Simulation summary

crystal & space group & system & theory & theoretical direct band gap [eV] & measured \\
\hline
Ba$_{2}$H$_{3}$Hf$_{2}$N$_{3}$ & P$\bar{4}$m2 & - & DFT (LDA) & 1.772 & - \\
monoclinic Ga$_{2}$S$_{3}$ & - & sheared by +6.75% between the [100] and [010] axes & PBE+D3 & 1.580 & unstrained Ga2S3 (α, monoclinic, Cc): optical gap = 3.44 eV \\
NaSbSe$_{2}$ & P2/c & - & HSE06@PBE & 1.280 & NaSbSe2 (Fm-3m): band gap = 1.3 eV (298 K, approximate) \\
Hf3S5Se & P3m1 & - & PBE+D3(BJ) & 1.337 & Hf3S5Se (alloy, P-3m1): band gap = 1.73 eV (300 K, optical absorption edge) \\